Calculated properties

With HSEsol, we obtain for the (110) surface of Y5Ag in P4/mmm (5.0 Å film) (remark: doubtful: it includes the strain energy of another functional's geometry) a γ_surf of 0.9 J m⁻².

Calculations on Mo3Se2S2Te2 in Cm with HSE06 (remark: doubtful: it includes the strain energy of another functional's geometry) yield a formation energy referenced to the Cm phases of Mo3S4Te2 and Mo3Se4Te2 of 8.105 meV per atom.

Calculations on the (100) surface of CrB-type NbB in Cmcm (8.2 Å film) with optB88-vdW yield a mean density of states in a window of roughly ±0.2 eV centred on EF of 0.573 states/eV per atom.

Calculations on Al substituting for Ga in In3GaBi4 in P-43m (1 in 4) with r²SCAN+SOC (remark: doubtful: it includes the strain energy of another functional's geometry) yield a substitution energy E_sub of 0.1 eV.

With GGA-PBEsol, we obtain for Fe4Co3NiB4 in Amm2 a mean density of states in a window of roughly ±0.4 eV centred on EF of 0.934 states/eV per atom, a spin polarization near the Fermi level of -26.17 % and a largest local spin magnetic moment μ_spin of 1.698 μB.

With MS0, we obtain for a (100) film of TaV5C4 (about 12 Å thick (on the ordered crystal's own axes), with Nb for the outermost V) a mean density of states in a window of roughly ±0.2 eV centred on EF of 0.529 states/eV per atom.

With SOGGA, we obtain for an In dopant on a Cu site in Pt2CuAl intermetallic in P4/mmm (12.5% In-doped) a mean density of states in a window of roughly ±0.4 eV centred on EF of 0.219 states/eV per atom.

With HSE06, we obtain for SrMgPd2Hg intermetallic in F222 a calculated bandgap of 0.0 eV.

Calculations on Mg4AsSe2I in I-4 with rSCAN (remark: doubtful: it includes the strain energy of another functional's geometry) yield a ΔHf of -1.2 eV/atom.

With HSE06, we obtain for neutral interstitial Ac in sodium actinium telluride (NaAcTe2) in R-3m (28-atom host supercell) (remark: doubtful: a label or description may not fit the structure that was computed) a calculated largest gap near EF of 1.657 eV.

Calculations on an O dopant on a N site (site 3 of 6) in ScAl2B3N6 in Cm (8.33% O-doped) with GGA-PBEsol yield a calculated largest gap near EF of 1.317 eV and a calculated energy gap between occupied and unoccupied states of 0.045 eV.

With WC, we obtain for MnPt7Ge2Bi2 in I4/mmm a mean density of states in a window of roughly ±0.4 eV centred on EF of 0.544 states/eV per atom, a spin polarization near the Fermi level of 10.83 % and a largest local spin magnetic moment μ_spin of 3.668 μB.

Calculations on neutral Te on the Se site in Pb6S3Se2Te in P-3m1 (36-atom cell, chemical potentials of the pure elements) with r²SCAN+rVV10 yield an E_f of 0.5 eV.

Calculations on a neutral Rh vacancy (11-fold site) in scandium rhodium arsenide (ScRh6As4) in P-6m2 (33-atom host supercell) with r²SCAN yield an average outward movement of the atoms coordinating the defect site of -0.038 Å and a maximum host-atom displacement of 0.162 Å.

With r²SCAN+D3(BJ), we obtain for a sheet of 2H-SnS2 in P-3m1 (3 layers) an ionization potential of 7.1 eV. In the lab, SnS2 (P-3m1) shows an ionisation energy of 6.54 eV.

With HSE06, we obtain for copper titanium oxide (Cu2Ti3O8) in C2/m (remark: not the ground state) a calculated largest gap near EF of 3.136 eV, a calculated energy gap between occupied and unoccupied states of 3.136 eV and a largest local spin magnetic moment μ_spin of 0.769 μB.

Calculations on yttrium nickel zinc silicide (YNiZnSi2) in I-4m2 with r²SCAN yield a cell volume per atom of 16 Å³ per atom.

With HSE06, we obtain for neutral P on the C site (site 2 of 2) in Ti5C3P2 in R-3m (40-atom cell, chemical potentials of the pure elements) (remark: doubtful: it includes the strain energy of another functional's geometry) an E_f of 0.5 eV.

With GGA-PBEsol, we obtain for a Mn dopant on a vanadium site in Ta2VFe3 intermetallic in R-3m (1 of 4 replaced) a mean density of states in a window of roughly ±0.4 eV centred on EF of 1.264 states/eV per atom, a spin polarization near the Fermi level of -10.97 %, a net spin magnetic moment per cell of 7.332 μB and a largest local spin magnetic moment μ_spin of 0.716 μB.

With PBEsol+DMFT, we obtain for yttrium rhodium indium germanide (Y3RhIn3Ge2) in P-62m a largest persistent d-electron local moment in the paramagnet of 0.022 μB, a largest instantaneous d-shell magnetic moment of 1.169 μB and a quasiparticle mass enhancement of 1.013.

Calculations on a neutral Pt interstitial in PtSeTe in P3m1 (45-atom cell) with r²SCAN+D3(BJ) yield a mean density of states in a window of roughly ±0.4 eV centred on EF of 0.359 states/eV per atom.

With HISS+SOC, we obtain for a (100) film of CoGe2 (about 7 Å thick, with Ir for the outermost Co) a mean density of states in a window of roughly ±0.2 eV centred on EF of 0.336 states/eV per atom.

With r²SCAN, we obtain for orthorhombic Cu2GeSe3 a cell volume per atom of 22 Å³ per atom. Experimentally, Cu2GeSe3 (Cc) has a volume of 21.48 Å³/atom (293 K, diffraction).

With SevenNet-0 (machine-learned potential), we obtain for calcium ruthenium sulfide (CaRu2S6) in P-31m a ΔHf of -0.7 eV/atom.